First-principles data

| Compound | Symmetry | Case | Theory | Volume [A^3/atom] | expt. |
|---|---|---|---|---|---|
| TiSnPtSe6 | P312 | at 2 GPa | SCAN+rVV10 | 22.8 | - |
| MoRu3 | Pmm2, No. 25 | [010] axis strained uniaxially by +1% | DFT (r2SCAN) | 14.1 | - |
| ordered Na0.75Li0.25Se | Amm2, No. 38 | - | hybrid DFT (HSE06) | 29.6 | - |
| Co6Sn5Al | Cmmm, No. 65 | - | DFT (PBEsol) | 14.3 | - |
| ordered Si2.5Sn1.5C | Cm, No. 8 | [010] axis strained uniaxially by +1% | DFT (r2SCAN) | 18.8 | - |
| Co6NiPd | Pm, No. 6 | - | DFT (r2SCAN) | 11.3 | - |
| In2GaBNP3 | P1, No. 1 | (010)-plane biaxial strain: -1% | SevenNet-0+D3(BJ) (machine-learned potential) | 17.3 | - |
| Rb2GeBr2I2 | I4/mmm | -1% biaxial strain in the (001) plane | PET-OMat-S (machine-learned potential) | 40.9 | - |
| ordered Hf0.75Zr0.25O2 | Cm, No. 8 | - | SevenNet-0+D3(BJ) (machine-learned potential) | 10.0 | - |
| A15 Nb3Si | Pm-3n, No. 223 | (111)-plane biaxial strain: +1.2% | DFT (r2SCAN) | 16.7 | unstrained Nb3Si (Pm-3m): volume 18.79 Å³/atom (diffraction) |
| CsPdO6Br | P312 | +2.25% biaxial strain in the (11-20) plane | DFT (r2SCAN) | 17.0 | - |
| Hf2Pd3Ag | P4mm, No. 99 | - | DFT (PBEsol) | 16.8 | - |
| CrNb2CN2 | I4/mmm | - | hybrid DFT (HSE06) | 10.4 | - |
| SrBi2O4 | C2/m, No. 12 | - | HSE06+D3 | 18.9 | - |
| Sc2AgZn | Pmma, No. 51 | - | DFT (r2SCAN) | 19.3 | - |
| YFeIrSi2 | I-4m2, No. 119 | (001)-plane biaxial strain: +1% | MACE-MPA-0 (machine-learned potential) | 16.1 | - |